Simulation summary

formula  space group  system  method  remark  theoretical band gap [eV]  experiment
cesium arsenide  Fm-3m, No. 225  -  r²SCAN  -  1.23  -
GaRhIrSc  I-4m2, No. 119  -  BEEF-vdW  -  0.00  -
anti-ThCr2Si2-type BiGd$_2$O$_2$  -  +1% uniaxial deformation along [001], cell otherwise fixed  BEEF-vdW  -  0.00  -
H$_2$ScBr$_5$  P1, No. 1  -  DD-r2SCANH  -  5.19  -
Mg$_4$Rb$_2$KCsP$_4$  I4mm, No. 107  -  HSE06  -  2.27  -
Bi$_2$OS$_2$  P4/nmm, No. 129  +1.5% (110) biaxial strain  HSE06+D3  -  1.25  unstrained Bi2OS2 (tetragonal layered, CeOBiS2 type, P4/nmm): band gap 0.99 eV (powder, diffuse reflectance)
Cu2POF5  Imm2  -  PBEsol  -  1.08  -
Y$_2$SSe$_2$  C2/m, No. 12  in the unit cell of Sc$_2$SSe$_2$  HSE06  -  1.32  -
GaKSe$_2$  C2/c, No. 15  +1.6% (001) biaxial strain  HSE06  -  3.44  -
InHg$_2$AgTe$_3$Se  Cm, No. 8  -  r²SCAN  -  0.00  -
Ga3AlNP3  Pmm2  -  HSE06  -  1.50  -
Ag2CdSiSe4  I-42m  -  HSE06  -  1.35  -
Al$_2$Ir$_2$La  I4/mmm, No. 139  in the unit cell of LaIr$_2$Ga$_2$  PBEsol  -  0.00  -
In2GaAlP4  Cm  -  B1WC  -  1.94  Al0.25Ga0.25In0.5P (alloy, F-43m): band gap 2.25 eV (disordered alloy, at direct-indirect crossover composition)
SnSi$_3$  P3m1, No. 156  -2% uniaxial strain parallel to [0001]  HSE06  -  0.51  -
GaCo$_2$Ta  Fm-3m, No. 225  -3.6% (001) biaxial strain  HSE06  -  0.00  -
Ir$_4$S$_3$OCl$_4$  P3m1, No. 156  -  GW (G0W0@r2SCAN)  -  2.12  -
Ce$_2$N$_2$Se  P-3m1, No. 164  -  DD-r2SCANH  -  1.74  -
CoRuMoSi$_3$  Pmm2, No. 25  -  HISS  -  0.00  -
InAlO$_2$  I4mm, No. 107  +2% uniaxial deformation along [110], cell otherwise fixed  HSE06  -  3.20  -
rock-salt silver chloride  -  +1.6% uniaxial deformation along [111], cell otherwise fixed  HSE06  doubtful: the pseudopotential, basis or grid may have caused an error  1.76  unstrained AgCl (Fm-3m): band gap 3.25 eV
Ga$_4$NP$_2$As  Pmm2, No. 25  -  r²SCAN  -  0.00  -
Al$_6$InSb$_3$As$_4$  C2/m, No. 12  external pressure of 8 GPa  HSEsol  -  0.00  -
ordered MgPb2Te0.5S0.5Se2  C2/m  -  mBEEF  -  0.85  -